Simulation summary

Rh<sub>7</sub>CrSe<sub>36</sub>Cl<sub>24</sub> (P1); r²SCAN+rVV10; theoretical band gap: 1.73 eV
VCa<sub>15</sub>Sr<sub>8</sub>Sb<sub>16</sub> (Cm); HSEsol; theoretical band gap: 1.43 eV
K2Ga3 (I4/mmm); hybrid DFT (HSE06); theoretical band gap: 0.73 eV
IrAsSe (P213); r²SCANh; theoretical band gap: 2.15 eV
Zn<sub>15</sub>AgO<sub>12</sub>S<sub>4</sub> (Cm); hybrid DFT (HSE06); theoretical band gap: 0.79 eV
BiMg<sub>2</sub>O<sub>6</sub>As (Cmcm); G0W0 with spin-orbit coupling; theoretical band gap: 5.41 eV
GeSCl<sub>2</sub> (Pnna); hybrid DFT (HSE06); theoretical band gap: 4.39 eV
MgSr<sub>2</sub>TeO<sub>6</sub> (C2/m); hybrid DFT (HSE06); theoretical band gap: 4.66 eV
zirconium(IV) molybdate (C2/m); r²SCAN+rVV10; theoretical band gap: 3.29 eV
ordered Cd<sub>0.5</sub>Zn<sub>0.5</sub>Se (I-42d); hybrid DFT (HSE06); theoretical band gap: 1.90 eV; vs measured: Cd0.5Zn0.5Se (alloy, F-43m): band gap 2.1 eV (experimental value quoted from Adachi's 2009 compilation)
ZrCdBr<sub>6</sub> (P-31c); hybrid DFT (HSE06); theoretical band gap: 3.62 eV
Al<sub>3</sub>Mn<sub>2</sub> (P4<sub>1</sub>32); DFT (r2SCAN); theoretical band gap: 0.00 eV; vs measured: Al3Mn2 (phase not stated): band gap 0 eV (metallic, no gap)